According to r2SCAN+rVV10, Tl2Hg3Se4 (Pnna) has a calculated VBM–CBM gap of 0.7 eV. When Tl2Hg3Se4 (C2/c) is measured, the optical gap is 1.57 eV (at an unstated temperature).

At the GGA-PBE level, yttrium monotelluride (P6_3/mmc) shows a ρ_calc of 6.09 g/cc, a cohesive energy of 4.59 eV atom⁻¹ and a N(EF) of 0.55 per eV per atom.